Simulation summary

LDA run on ZrN (space group P63/mmc), (10-10) surface, 8.2 Å film finished: density of states within about 0.2 eV of the Fermi level = 0.383 states/eV per atom
GGA-PBE run on PdNi (space group Pmmn), (001) surface, 10.8 Å film finished: density of states within about 0.2 eV of the Fermi level = 1.664 states/eV per atom, spin polarisation near the Fermi level = -79.73 %, largest spin moment on one atom = 0.862 μB
rev-vdW-DF2 run on Pt2Si3 (space group P63/mmc) finished: density of states within about 0.2 eV of the Fermi level = 0.310 states/eV per atom
RPBE run on Co₃Mn (space group Pm3̄m, cubic), (111) facet, 5.9 Å film (remark: doubtful) finished: density of states within about 0.2 eV of the Fermi level = 1.775 states/eV per atom
GGA-PBE run on TaSnS₂Se₂ (space group Pm, monoclinic) finished: density of states within about 0.2 eV of the Fermi level = 0.409 states/eV per atom
BLYP run on TiTaCN (space group R3m, rhombohedral), (112̄0) facet, 9.2 Å film (remark: doubtful) finished: density of states within about 0.2 eV of the Fermi level = 0.316 states/eV per atom
GGA-PBEsol run on LuSe, thin film exposing the (110) face, about 10 Å thick finished: density of states within about 0.2 eV of the Fermi level = 0.736 states/eV per atom
GGA-PBE run on L10 TiGa (space group P4/mmm, tetragonal), (110) facet, 21.6 Å film finished: density of states within about 0.2 eV of the Fermi level = 0.808 states/eV per atom
optB88-vdW run on VIr3 (space group I4/mmm), (100) surface, 3.8 Å film (remark: doubtful) finished: density of states within about 0.2 eV of the Fermi level = 1.157 states/eV per atom
GGA-PBEsol run on CaZrCo₄Si₄ (space group C2/m, monoclinic), (010) facet, 3.8 Å film finished: density of states within about 0.2 eV of the Fermi level = 1.078 states/eV per atom
r²SCAN run on δ′-LiAl3 (space group Pm-3m), (111) surface, 7.0 Å film (remark: doubtful) finished: density of states within about 0.2 eV of the Fermi level = 0.432 states/eV per atom
GGA-PBEsol run on CoCu (space group P6̄m2, hexagonal) finished: density of states within about 0.2 eV of the Fermi level = 1.052 states/eV per atom, mean Fermi velocity = 3.036 10⁵ m/s, spin polarisation near the Fermi level = -66.78 %, shear modulus (Hill average) = 72.23 GPa, Young's modulus (Hill average) = 192.7 GPa, elastic constant C11 = 324.5 GPa
LDA run on TiTaSi₄ (space group Pmma, orthorhombic), (100) facet, 3.6 Å film finished: density of states within about 0.2 eV of the Fermi level = 0.726 states/eV per atom
r²SCAN run on fluorite-type NiSi₂, (110) facet, 9.5 Å film finished: density of states within about 0.2 eV of the Fermi level = 0.287 states/eV per atom
WC run on AuNiPdSn (space group P3m1, trigonal), (112̄0) facet, 8.0 Å film (remark: doubtful) finished: density of states within about 0.2 eV of the Fermi level = 0.535 states/eV per atom
LDA run on Pt4GeSi (space group C2/m), (100) surface, 13.3 Å film finished: density of states within about 0.2 eV of the Fermi level = 0.262 states/eV per atom
GGA-PBE run on CeLaAl₂Si₂ (space group Imm2, orthorhombic), (010) facet, 4.3 Å film (remark: doubtful) finished: density of states within about 0.2 eV of the Fermi level = 1.810 states/eV per atom
GGA-PBE run on BaPb (space group Cmcm, orthorhombic), (010) facet, 19.4 Å film finished: density of states within about 0.2 eV of the Fermi level = 0.390 states/eV per atom
r²SCAN run on Sn₂PbSi (space group P2₁/m, monoclinic), (010) facet, 8.9 Å film finished: density of states within about 0.2 eV of the Fermi level = 0.325 states/eV per atom
PBE+D3(BJ) run on LiAuAsCl (space group Pmmn, orthorhombic), (010) facet, 9.5 Å film finished: density of states within about 0.2 eV of the Fermi level = 0.151 states/eV per atom
GGA-PBEsol run on Ca₂GaSn (space group Amm2, orthorhombic), (010) facet, 4.5 Å film finished: density of states within about 0.2 eV of the Fermi level = 0.653 states/eV per atom
GGA-PBE run on B2 AlRu (space group Pm-3m), (110) surface, 4.2 Å film finished: density of states within about 0.2 eV of the Fermi level = 1.536 states/eV per atom
GGA-PBE run on CoCu₃ (space group Fm3̄m, cubic), (110) facet, 4.1 Å film finished: density of states within about 0.2 eV of the Fermi level = 1.047 states/eV per atom, spin polarisation near the Fermi level = -71.54 %, largest spin moment on one atom = 1.670 μB
RPBE run on HfMoC (space group P3m1, trigonal), (112̄0) facet, 7.8 Å film finished: density of states within about 0.2 eV of the Fermi level = 0.777 states/eV per atom
PBE+D3(BJ) run on MoReS4 (space group Cm), sheet, 1 layer finished: density of states within about 0.2 eV of the Fermi level = 0.506 states/eV per atom
GGA-PBEsol run on TiCu₂Al (space group P4mm, tetragonal) finished: density of states within about 0.2 eV of the Fermi level = 0.647 states/eV per atom, mean Fermi velocity = 3.597 10⁵ m/s
r²SCAN run on CoPt (space group P2/m) finished: density of states within about 0.2 eV of the Fermi level = 0.818 states/eV per atom, spin polarisation near the Fermi level = -64.57 %, largest spin moment on one atom = 2.064 μB [experiment: CoPt (P4/mmm): ordered moment 1.7 μB (powder, for Co, neutron diffraction)]
GGA-PBE run on ScTaRu₂Si₂ (space group Pmn2₁, orthorhombic), (100) facet, 8.0 Å film finished: density of states within about 0.2 eV of the Fermi level = 0.754 states/eV per atom
LDA run on NiAs-type CrTe (space group P6₃/mmc, hexagonal), (101̄0) facet, 10.5 Å film finished: density of states within about 0.2 eV of the Fermi level = 0.615 states/eV per atom, spin polarisation near the Fermi level = 36.29 %, largest spin moment on one atom = 3.781 μB
r²SCAN run on BaIn₄ (space group I4/mmm, tetragonal), (100) facet, 4.9 Å film finished: density of states within about 0.2 eV of the Fermi level = 0.731 states/eV per atom
GGA-PBEsol run on HfTi₂N₃ (space group I4/mmm, tetragonal), (110) facet, 4.4 Å film finished: density of states within about 0.2 eV of the Fermi level = 0.381 states/eV per atom
GGA-PBE run on HfSeTe (space group P3m1, trigonal), 2D sheet, 2 layers finished: density of states within about 0.2 eV of the Fermi level = 0.198 states/eV per atom